Simulation summary

Compound & Symmetry & System & observed & Method & Result \\
\hline
wurtzite BP & P63mc & Sb substituting for P, 1 in 36 & undoped BP (F-43m): band gap = 2.0 eV (300 K) & r2SCAN+D3(BJ)-ATM & calculated width of the largest electronic gap close to EF 1.120 eV; calculated gap between the highest occupied and lowest unoccupied levels 1.120 eV \\
Al3 Co2 Hf3 Rh1 & - & (10-10)-oriented slab, thickness ≈ 12 Å, indices referred to the ordered cell, Zr substituted for the outermost Hf & - & DFT-r2SCAN & WF 3.9 eV \\